DFT results

compound, symmetry, system, functional, remark, result, lab value
Co6Ag2FeNi, Amm2, -, GAM, -, DOS within ~0.2 eV of EF 0.896 states/eV per atom; spin polarisation near the Fermi level -68.90 %; max. atomic spin moment ms 2.903 Bohr magnetons, -
Mg7S3Te4, R3m, -, r²SCAN, -, density ρ 3.222 g/cm3; mean NN distance 2.582 Å; lattice parameter a 4.312 Å; unit cell dimension c 74.59 Å; mean distance d_avg of the 4 nearest atoms from the Mg site 2.655 Å, -
Ca3BaO4, Cmmm, -, r²SCAN, -, ΔEf -3.03 eV/atom, -
Sn2Pt5, P4/mmm, -, HISS, -, DOS within ~0.2 eV of EF 0.150 states/eV per atom; shear modulus (VRH average) 72.49 GPa; aggregate Young's modulus Y (VRH) 194.5 GPa; C11 276.6 GPa; C12 149.1 GPa; C13 183.2 GPa, -
AuAgLa2O4, P-1, +1% uniaxial strain along [010], r²SCAN, -, mean atomic volume 18.3 Å³ per atom, -
C12H16Cl2AuN4O2, P-1, at 2 GPa, BEEF-vdW, "doubtful: the average over energy may be far from the value at the Fermi level itself, and can even change the other way", DOS within ~0.4 eV of EF 0.073 states/eV per atom, -
SnCdPb2Te4, R3m, at 0.5 GPa, MACE-MPA-0 (machine-learned potential), -, mean atomic volume 32.6 Å³ per atom, -
K2CsAsO4, I-42m, -1% uniaxial strain along [110], r²SCAN, doubtful, directional harmonic mean hole mass ⟨1/mh*⟩⁻¹ 3.507 m₀, -
Fe2MnScC, P4/mmm, -, r²SCAN, -, total magnetic moment per atom 1.46 Bohr magnetons per atom, -
Zn3FeO4, Amm2, spins parallel, HSE, -, total magnetic moment per atom 0.50 Bohr magnetons per atom, -
copper cadmium germanium sulfide (Cu2CdGeS4), C2, -, PET-MAD-S 1.6 (machine-learned potential), -, mean atomic volume 19.9 Å³ per atom, Cu2CdGeS4 (Pmn21): volume 19.85 Å³/atom (diffraction)
Zn2Cd3MgSe6, Cm, -, GGA-PBEsol, -, ΔEf -0.68 eV/atom, -
Sc4GaC2Pb, P-6m2, -, GGA-PBEsol, -, K0 95 GPa, -
Ga2Al5N4Bi3, R3m, -, r²SCAN, -, ΔEf -0.51 eV/atom, -
C5H10N2Te2, C2/c, at 2 GPa, HSE06+D3(BJ), -, calculated energy band gap 1.95 eV, -
CuSn3O4, Amm2, -, r²SCAN, doubtful: it includes the strain energy of another functional's geometry, ΔEf -1.14 eV/atom, -
C14H10N2, P21/c, -, rVV10, -, lowest Γ-point phonon frequency excluding acoustic modes (imaginary reported as negative) 53.14 cm^-1, -
SrCa2PbTe4, P2/m, -, SevenNet-l3i5 (machine-learned potential), -, lowest Γ-point phonon frequency excluding acoustic modes (imaginary reported as negative) 32.30 cm^-1, -
ScCuS2, I-42d, -, GGA-PBEsol, -, mean atomic volume 20.3 Å³ per atom, ScCuS2 (P3m1): volume 18.40 Å³/atom (diffraction)
C6H2B2Cl2O4, P-1, at 6 GPa, HSE06+D3, without LO-TO splitting, ω_max(Γ) 3330 cm^-1, -
NiPt2, Immm, spins ferromagnetic, r2SCAN-L, -, DOS within ~0.4 eV of EF 1.339 states/eV per atom; spin polarisation near the Fermi level -36.28 %; max. atomic spin moment ms 0.830 Bohr magnetons, -
Pd2SmLiP2, P-3m1, +1.2% uniaxial strain along [1-100], GGA-PBEsol, -, DOS within ~0.2 eV of EF 1.685 states/eV per atom; spin polarisation near the Fermi level 71.34 %; max. atomic spin moment ms 5.314 Bohr magnetons; elastic strain energy 0.779 meV atom⁻¹; uniaxial normal stress (compression negative) 1.333 GPa, -
C6H18Cr2N12, R-3, "+1.6% uniaxial strain along [1-100], other dimensions held", r2SCAN0, -, calculated energy band gap 6.10 eV, -
GePb3, Pmmn, -, rev-vdW-DF2, -, DOS within ~0.2 eV of EF 0.265 states/eV per atom, -
Li2SnF6, R3, -, PET-MAD-S 1.6 (machine-learned potential), -, mean atomic volume 11.7 Å³ per atom, -
BaIr, Cmcm, -, OFR2, doubtful, mean magnitude of the group velocity on the Fermi surface 3.927 10⁵ m/s, -
ThSi2-type BaGe2, I41/amd, -, PET-OMAD-S (machine-learned potential), -, ΔEf -0.54 eV/atom, -
TlOsCl6, R-3m, -, GGA-PBEsol, -, lattice parameter a 9.411 Å; unit cell dimension c 8.047 Å; density ρ 4.902 g/cm3; mean NN distance 2.415 Å, -
Al8P7As, Fmm2, -, mBJ, doubtful, directional harmonic mean hole mass ⟨1/mh*⟩⁻¹ 0.408 m₀, -
MnGaCu2Se4, Aem2, -, HSE, not the ground state, total magnetic moment per atom 0.51 Bohr magnetons per atom, -
Mg5CaAs4, P-3m1, -, LMBJ, -, directional harmonic mean hole mass ⟨1/mh*⟩⁻¹ 0.308 m₀, -
CdAg3, Pm-3m, -, GGA-PBEsol, -, C44 49.34 GPa; νH 0.366; vL (polycrystal) 3.786 km s⁻¹; polycrystalline transverse sound velocity 1.739 km s⁻¹; θD from the mean sound velocity 225.3 K, -